Simulation summary

In2Sb2Se3Te3 (P1) by rVV10 -> heat of formation -0.27 eV atom⁻¹
Sc4La4Ge4CN (Cmmm, orthorhombic) by PET-OMAD-S (machine-learned potential) -> heat of formation -1.03 eV atom⁻¹
PbSn2TeO4Br2 (Amm2, orthorhombic) by MS2 (remark: doubtful: it includes the strain energy of another functional's geometry) -> heat of formation -1.21 eV atom⁻¹
LiNaTe (Pnma, orthorhombic) by LDA (remark: doubtful: it includes the strain energy of another functional's geometry) -> heat of formation -1.01 eV atom⁻¹
Y2Si2O7 (P43212, tetragonal) by LAK (remark: doubtful: it includes the strain energy of another functional's geometry) -> heat of formation -3.56 eV atom⁻¹
Cu4Y3Ge4 (Immm, orthorhombic) by SevenNet-0 (machine-learned potential) -> heat of formation -0.66 eV atom⁻¹
IrZrScMg (F-43m, cubic) by optB86b-vdW (remark: doubtful: it includes the strain energy of another functional's geometry) -> heat of formation -0.49 eV atom⁻¹
V3Se3S (Cm, monoclinic) by MACE-MPA-0 (machine-learned potential) (remark: doubtful: it relaxed to a cell whose proportions differ from the given one's by over 8%) -> heat of formation -0.78 eV atom⁻¹
chalcopyrite CuInS2 (I-42d) by optB86b-vdW (remark: doubtful: it includes the strain energy of another functional's geometry) -> heat of formation -0.58 eV atom⁻¹; vs experiment: formation enthalpy -221.7 kJ/mol
InAlB8P6Sb4 (Pm, monoclinic) by rev-vdW-DF2 -> heat of formation 0.10 eV atom⁻¹
Al2Ga2InP5 (I-4m2, tetragonal) by LDA (remark: doubtful: it includes the strain energy of another functional's geometry) -> heat of formation -0.45 eV atom⁻¹
Fe5Ge3 (Im-3m, cubic) by HSE06 (remark: doubtful: it includes the strain energy of another functional's geometry) -> heat of formation 0.30 eV atom⁻¹
WIr5Al4 (P4/mmm) by r2SCAN -> heat of formation -0.87 eV atom⁻¹
Bi3In4Au3 (P3m1, trigonal) by PET-MAD-S 1.6 (machine-learned potential) -> heat of formation -0.07 eV atom⁻¹
MoCrCN (P-3m1, trigonal) by PET-OMat-S (machine-learned potential) -> heat of formation -0.30 eV atom⁻¹
orthorhombic KCN (Pmmn, orthorhombic) by PBEsol -> heat of formation -0.22 eV atom⁻¹; vs experiment: KCN (Fm-3m): formation enthalpy -113 kJ/mol (298 K)
Cu3AgNi (R3m, rhombohedral) by PBEsol -> heat of formation 0.12 eV atom⁻¹
Mo8W2Nb (C2/m, monoclinic) by SevenNet-0 (machine-learned potential) -> heat of formation -0.06 eV atom⁻¹
Zr3SeS (Cmcm, orthorhombic) by LDA (remark: doubtful: it includes the strain energy of another functional's geometry) -> heat of formation -1.26 eV atom⁻¹
PoHgSe2 (C2/m) by revTPSS (remark: doubtful: it includes the strain energy of another functional's geometry) -> heat of formation -0.13 eV atom⁻¹
MoHfSi (P-62m, hexagonal) by MACE-MPA-0 (machine-learned potential) -> heat of formation -0.74 eV atom⁻¹
BaSr2CaS4 (Cmmm) by r2SCAN -> heat of formation -2.43 eV atom⁻¹
Ru2Co3Rh3 (P2/m, monoclinic) by r2SCAN -> heat of formation 0.15 eV atom⁻¹
CoMgIn3 (Pm-3m) by PBEsol -> heat of formation 0.09 eV atom⁻¹